Computed values

1. BaZnP2O7 (P-1, No. 2): r2SCAN+D3 static dielectric constant 8.6
2. ReO3-type ScF3: r2SCANh static dielectric constant 7.0
3. monoclinic double perovskite Sr2YbNbO6: PBE0 static dielectric constant 31.5; vs observed: static permittivity 31 (ceramic, microwave frequency)
4. CdGeP2 chalcopyrite: DFT (PBEsol) static dielectric constant 15.1; vs observed: static permittivity 12.02 (chalcopyrite)
5. ferroelectric LiNbO3 (R3c, No. 161): DFT-LDA static dielectric constant 39.5; vs observed: static permittivity 28 (single crystal, along polar axis)
6. α-ZnMoO4: HSE06 hybrid DFT static dielectric constant 9.1; vs observed: static permittivity 8.67 (ceramic, microwave frequency)
7. holmium orthoferrite (HoFeO3): r2SCAN+U, with HSE06's ε∞ static dielectric constant 23.5
8. Zn2Te3O8 (C2/c, No. 15): HSEsol static dielectric constant 15.8; vs observed: static permittivity 16.2 (ceramic, at 4.9 GHz)
9. Sr2CuO2Br2 (I4/mmm, No. 139): HSEsol static dielectric constant 8.4
10. wolframite-type MgMoO4 (P2/c): DFT (PBEsol) static dielectric constant 15.2; vs observed: MgMoO4 (C2/m): static permittivity 7 (polycrystal, microwave measurement)
11. Al2Mo3O12 (P21/c): r2SCAN+rVV10 static dielectric constant 6.8
12. NdScO3 (Pnma, No. 62): r2SCAN+D4 static dielectric constant 23.4; vs observed: static permittivity 27 (polycrystal, 298 K)
13. Ca4GdO(BO3)3 (Cm, No. 8): DFT (PBE) static dielectric constant 12.0; vs observed: static permittivity 14 (along b, free permittivity ε22)
14. rhombohedral Bi2Te3 (R-3m): HSEsol static dielectric constant 81.2; vs observed: static permittivity 360 (in the basal plane, 298 K, free-carrier (Drude) part separated, infrared reflectance oscillator fit)
15. Li2B4O7 (I41cd): RPBE (remark: it relaxed far from the starting structure) static dielectric constant 5.6; vs observed: static permittivity 9.5 (single crystal, for (110)-<001> SAW cut)
16. BaTm2ZnO5 (Pnma, No. 62): DFT (PBE) static dielectric constant 21.9; vs observed: static permittivity 16.1 (at 9.9 GHz)